PBEsol predicts that a neutral vacancy on the Zr sublattice (VZr) in ordered Zr0.5Ti0.5N [P3m1, trigonal] (supercell of 36 atoms) has a DOS within ~0.4 eV of E_F of 0.318 states/eV per atom.
PBE+D3(BJ) gives a two-dimensional (2D) nanosheet of AsAuBiBr [R3m, rhombohedral] (layer count 3) a calculated energy band gap of 0.0 eV.
HSE06@PBE predicts that a two-dimensional (2D) nanosheet of 3R-molybdenum disulfide [R3m, rhombohedral] (thickness 1 layer) (remark: doubtful: the step to a band edge, which was taken from another method's bands, may not hold here) has a calculated energy band gap of 2.3 eV.
PBEsol gives ordered Mg0.5Zn0.5O [R3m, rhombohedral] (+3% biaxial strain in the (0001) plane ({111} of the parent cubic lattice)) a calculated widest gap in the density of states around E_F of 1.573 eV and a calculated ε(lowest unoccupied) − ε(highest occupied) of 1.573 eV. Experiment gives Mg0.5Zn0.5O (alloy, P63mc) a band gap of 4.5 eV (film).
LDA predicts that a (100)-oriented surface of ordered Hf0.5Zr0.5O2 [Pmmn, orthorhombic] (7.1 Å slab) has an electron affinity χ of 2.7 eV.
PBE predicts that a neutral Rb interstitial in RbNbO3 [P4mm] (30-atom cell) has a maximum change in position of a host atom of 1.526 Å.
PBE predicts that Si substituting for As (SiAs) in AsCdPt5 [P4/mmm, tetragonal] (substitution level 1/4) has a cell parameter a of 4.009 Å, a cell parameter along the c axis of 7.261 Å, an average distance from the dopant site to its 8 nearest neighbors of 2.479 Å and a relative change in volume per atom of -0.770 %.
PBE predicts that dhcp Co [P63/mmc] has a DOS within ~0.2 eV of E_F of 0.930 states/eV per atom, an average Fermi velocity of 3.195 10⁵ m/s, a spin polarization ratio near the Fermi energy of -67.26 % and a largest atomic spin magnetic moment of 1.653 μ_B. As measured, Co (phase not stated) has an ordered moment of 1.71 μB (for Co, spin moment, 3d plus 4s, neutron diffraction).
MACE-MPA-0 (machine-learned potential) predicts that N4Ta3W [Imm2, orthorhombic] (remark: without LO-TO splitting) has a highest Γ-point phonon frequency of 482 cm^-1.
PET-OMat-S (machine-learned potential) gives Al2CoCu [P4/mmm, tetragonal] an elastic constant C44 of 111.3 GPa and an isotropic Poisson ratio (VRH) of 0.296.
PBE+D3(BJ) gives a two-dimensional (2D) nanosheet of STeW [R3m, rhombohedral] (thickness 1 layer) a CBM effective mass of 0.62 m_0.
r2SCAN predicts that a (11-20)-oriented surface of ordered Sn0.5Ge0.5 [P63/mmc, hexagonal] (6.2 Å slab) has a DOS within ~0.2 eV of E_F of 0.612 states/eV per atom.
PET-OMat-S (machine-learned potential) gives a two-dimensional (2D) nanosheet of ordered W0.5Mo0.5Se0.5S0.5Te an enthalpy of mixing from the two-dimensional end members WMoS2Te2 and WMoSe2Te2 of the same structure type of -1.776 meV/atom.
r2SCAN gives a (100)-oriented surface of Cu2Ge2La [I4/mmm, tetragonal] (4.2 Å slab) a WF of 4.0 eV.
PBE predicts that a neutral vacancy on the Ni sublattice (VNi) in L12 MnNi3 [Pm-3m, cubic] (supercell size: 32 atoms, chemical potential limit: Ni-rich) has a defect formation enthalpy ΔH_f of 1.9 eV.
PET-MAD-S 1.6 (machine-learned potential) gives Al substituting for Sn (AlSn) (next to 3 Ge and 1 Sn) in Ge3SiSn2 [P3m1, trigonal] (substitution level 1/12) a substitutional energy of -0.4 eV.
LDA gives a (11-20)-oriented surface of ordered Ga0.5Al0.5P0.5Sb0.5 [R3m, rhombohedral] (8.3 Å slab) (remark: doubtful: it includes the strain energy of another functional's geometry) a surface formation energy of 0.7 J/m².
PBEsol gives C substituting for N in wurtzite AlN [P63mc] (6.25% C) a net spin magnetization integrated over the cell of 1 μ_B and a largest atomic spin magnetic moment of 0.324 μ_B.
LAK predicts that the (10-10) surface of wurtzite MgO [P63mc] (8.6 Å film) has a calculated energy band gap of 3.3 eV. When bulk MgO (phase not stated) is measured, the band gap is 7.8 eV (bulk value, approximate).
PBE gives Ni3Pt2 [C2/m, monoclinic] a cell parameter a of 8.253 Å, a lattice parameter b of 3.738 Å and a cell parameter along the c axis of 5.851 Å.
PBE predicts that a neutral Nb antisite on the Al site (NbAl) in AlN2Nb [P-3m1, trigonal] (biaxial ε_∥ = +2.4%, (0001) plane in the ordered lattice's basis, cell size 36 atoms) has a mean outward displacement of first-shell atoms from the defect site of 0.051 Å and a maximum change in position of a host atom of 0.052 Å.
PBEsol gives I substituting for Te (ITe) in cinnabar mercury telluride (+2.25% biaxial strain in the (0001) plane, 1/12 doping) a cell parameter a of 4.613 Å, a cell parameter along the c axis of 10.14 Å, an average distance from the dopant site to its 2 nearest neighbors of 2.967 Å and a relative change in volume per atom of 1.610 %.
rSCAN gives neutral C in an interstitial position (C_i) in ZrN (zirconium nitride) [P63/mmc, hexagonal] (supercell of 36 atoms) a DOS within ~0.4 eV of E_F of 0.262 states/eV per atom.
PBEsol gives VW2Si6 [C2/m] an elastic-constant Debye temperature T_D of 637.6 K.